orthorhombic potassium strontium vanadate (space group Pnma) | DFT-PBE | lattice constant a 7.533 Å | lattice constant b 5.929 Å | lattice constant c 10.09 Å [lab value: a = 7.4, b = 5.812, c = 9.961 Å (diffraction, on the paper's own axes)]
1T-Nb₂CS₂, nanosheet, 2 monolayers | PBE+D3(BJ) | work function 5.58 eV
half-Heusler MgCuSn, neutral Sn vacancy, 24-site supercell | DFT (r2SCAN) | mean outward shift of the defect site's first shell of neighbours 0.139 Å | largest shift of a host atom 0.139 Å
rhombohedral VTiCN (space group R3m), (112̄0) surface plane, film thickness 4.4 Å | PET-OMat-S (machine-learned potential) | surface energy 2.74 J/m2
Li4BaP2 (space group I41/amd), (110) surface, 8.2 Å film | vdW-DF-cx | ionization potential 2.86 eV
HfSnSeS3 (space group C2/m) | PBE+D3(BJ) | formation energy -1.00 eV/atom
α-tin, neutral Cu interstitial defect, vs. pure elements, 32 atoms/cell | SevenNet-0 (machine-learned potential) | formation energy 0.84 eV
rhombohedral GeSb₂Se₂Te₂ (space group R3m) | HSEsol | calculated band gap 0.67 eV
monoclinic CuGaBr₄ (space group P2/m), nanosheet, 3 monolayers | DFT (r2SCAN) | calculated band gap 0.43 eV
AlIn (space group P4/mmm) | AM05 | density of states within about 0.4 eV of the Fermi level 0.436 states/eV per atom | highest zone-centre vibration of the computed cell 198.4 cm⁻¹ | Drude plasma energy (mean over directions) 12.01 eV | Drude plasma energy (in the basal plane) 11.61 eV | Drude plasma energy (along c) 12.78 eV | resistivity times mean free path, ρλ (mean over directions) 5.625 10⁻¹⁶ Ω m²
orthorhombic WMoO₆ (space group Amm2), nanosheet, 2 monolayers | rev-vdW-DF2 | cleavage energy 0.30 J/m2
trigonal WMoSe₃Te (space group P3m1) | rev-vdW-DF2 | lattice constant a 3.358 Å | lattice constant c 13.33 Å
monoclinic SnGe₃Se₂Te₂ (space group Pm) | DFT-PBE | formation energy -0.20 eV/atom
hexagonal PdPtSi (space group P6̄2m) | MACE-MPA-0 (machine-learned potential) | formation energy -0.71 eV/atom
GdTl3 (space group Pm-3m), (111) surface, 5.5 Å film | DFT-PBE | magnetic moment 1.76 μB/atom
trigonal Co₃ZnSi₅ (space group P3m1) | DFT-PBE | lattice constant a 3.788 Å | lattice constant c 9.584 Å
monoclinic Si₂GeO₆ (space group C2) | DFT-PBEsol | density 3.170 g/cm³ | mean distance to the nearest neighbour 1.639 Å | lattice constant a 8.664 Å | lattice constant b 4.933 Å | lattice constant c 5.511 Å | β of the conventional cell 90.66 °
YSc5N6 (space group P2/m), neutral N vacancy (site 3 of 4), 24-atom cell, from the pure elements | rSCAN (remark: doubtful: it includes the strain energy of another functional's geometry) | formation energy 4.05 eV
rhombohedral Mg₅Au (space group R32), (101̄0) surface plane, film thickness 6.2 Å | DFT (r2SCAN) (remark: doubtful: it includes the strain energy of another functional's geometry) | surface energy 0.77 J/m2
zinc-blende GaP (space group F-43m) | GFN1-xTB (tight binding) | volume 22.5 Å³/atom [lab value: volume 20.24 Å³/atom (diffraction)]
t-barium tetrafluorostannate, nanosheet, 2 monolayers | PBE0@PBE | ionization potential 6.66 eV
Ni4InSb (space group P-6m2), (11-20) surface, 4.2 Å film | vdW-DF-cx | work function 4.44 eV
orthorhombic MoSeTe (space group Pmma), nanosheet, 2 monolayers | HSE06@PBE | electron affinity 3.63 eV
tetragonal ZrTaC₂ (space group P4/mmm), (110) surface plane, film thickness 9.1 Å | DFT-PBE | work function 3.66 eV